{"compound": "BiSbSTe2", "space_group": "No. 8", "method": "PET-OMAD-S (machine-learned potential)", "bulk modulus B0 [GPa]": 29}
{"compound": "AlCrLa2O6", "space_group": "No. 148", "method": "PET-OMat-S (machine-learned potential)", "bulk modulus B0 [GPa]": 173}
{"compound": "beta-HgS", "method": "DFT (LDA)", "bulk modulus B0 [GPa]": 67, "observed": "HgS (α (cinnabar), P3121): bulk modulus 19.4 GPa (298 K)"}
{"compound": "Mg8S4Se3Te", "space_group": "No. 156", "method": "MACE-MPA-0 (machine-learned potential)", "bulk modulus B0 [GPa]": 49}
{"compound": "Ga2PAs", "space_group": "No. 160", "method": "PET-OMat-S+D3(BJ) (machine-learned potential)", "bulk modulus B0 [GPa]": 74}
{"compound": "Al4PAs3", "space_group": "No. 25", "method": "DFT-PBEsol", "bulk modulus B0 [GPa]": 76}
{"compound": "MgNaHI2", "space_group": "No. 10", "method": "SevenNet-0+D3(BJ) (machine-learned potential)", "bulk modulus B0 [GPa]": 30}
{"compound": "Ca2NF", "space_group": "No. 164", "method": "PET-MAD-S 1.6+D3(BJ) (machine-learned potential)", "bulk modulus B0 [GPa]": 74}
{"compound": "Al3GaSb4", "space_group": "No. 38", "method": "DFT-PBEsol", "bulk modulus B0 [GPa]": 53}
{"compound": "AlCoPtNi", "space_group": "Pmmm", "method": "PET-OMat-S (machine-learned potential)", "bulk modulus B0 [GPa]": 180}
{"compound": "Al4TeSe2S", "space_group": "P3m1", "method": "PBE+D3(BJ)", "bulk modulus B0 [GPa]": 30}
{"compound": "AlSc2YN4", "space_group": "No. 10", "method": "DFT-PBE", "bulk modulus B0 [GPa]": 187}
{"compound": "CaCdCo5Zn5", "space_group": "P3m1", "method": "MACE-MPA-0 (machine-learned potential)", "bulk modulus B0 [GPa]": 91}
{"compound": "rock-salt ZrC", "space_group": "No. 225", "method": "DFT-PBEsol", "bulk modulus B0 [GPa]": 238, "observed": "bulk modulus 206 GPa (298 K)"}
{"compound": "Na4RbK3Se4", "space_group": "No. 215", "method": "PET-OMat-S (machine-learned potential)", "bulk modulus B0 [GPa]": 20}
{"compound": "Sn4RuIn", "space_group": "No. 140", "method": "DFT-r2SCAN", "bulk modulus B0 [GPa]": 74}
{"compound": "AlGaCu", "space_group": "No. 216", "method": "DFT-PBEsol", "bulk modulus B0 [GPa]": 101}
{"compound": "infinite-layer FeCaO2", "space_group": "No. 123", "method": "CHGNet 0.3.0 (machine-learned potential)", "bulk modulus B0 [GPa]": 83}
{"compound": "LiPSe2", "space_group": "No. 9", "method": "DFT-PBE", "bulk modulus B0 [GPa]": 19}
{"compound": "Ru", "space_group": "No. 225", "system": "at 4 GPa", "method": "GFN1-xTB (tight binding)", "bulk modulus B0 [GPa]": 238, "observed": "Ru (P63/mmc) at ambient pressure: bulk modulus 320.8 GPa (298 K, isothermal)"}
{"compound": "2H-SnS2", "space_group": "No. 164", "method": "PET-OMAD-S+D3(BJ) (machine-learned potential)", "bulk modulus B0 [GPa]": 44, "observed": "bulk modulus 29 GPa (berndtite, single crystal, isothermal, linear P-V fit to 5 GPa, static compression)"}
{"compound": "SnZn2SiO6", "space_group": "No. 146", "method": "rigid-ion Morse (force field)", "bulk modulus B0 [GPa]": 159}
{"compound": "NaTl-type CdLi", "method": "DFT-r2SCAN", "bulk modulus B0 [GPa]": 40}
{"compound": "Cu", "method": "revPBE", "bulk modulus B0 [GPa]": 127, "observed": "bulk modulus 137 GPa"}
{"compound": "LuCsC2O6", "space_group": "No. 15", "method": "DFT-PBEsol", "bulk modulus B0 [GPa]": 38}
{"compound": "Sn2GeSi", "space_group": "No. 25", "method": "PET-MAD-S 1.6 (machine-learned potential)", "bulk modulus B0 [GPa]": 53}
{"compound": "rock-salt NbC", "space_group": "Fm-3m", "system": "on the lattice of NbN", "method": "DFT-PBEsol", "bulk modulus B0 [GPa]": 391, "observed": "NbC (Fm-3m): bulk modulus 281 GPa (powder, synchrotron X-ray diffraction in a diamond anvil cell to 38 GPa)"}
{"compound": "Cs2Te", "space_group": "No. 194", "method": "PET-MAD-S 1.6 (machine-learned potential)", "bulk modulus B0 [GPa]": 15}
{"compound": "ZnCdNCl", "space_group": "No. 156", "method": "PBE+D3(BJ)", "bulk modulus B0 [GPa]": 46}
{"compound": "cubic double perovskite InAgCs2Br6", "method": "DFT-PBEsol", "bulk modulus B0 [GPa]": 29}
{"compound": "SnMgN2", "space_group": "No. 156", "system": "on the lattice of MgGeN2", "method": "PET-OMat-S+D3(BJ) (machine-learned potential)", "bulk modulus B0 [GPa]": 231}
{"compound": "Al2PAs", "space_group": "P3m1", "method": "DFT (LDA)", "bulk modulus B0 [GPa]": 82}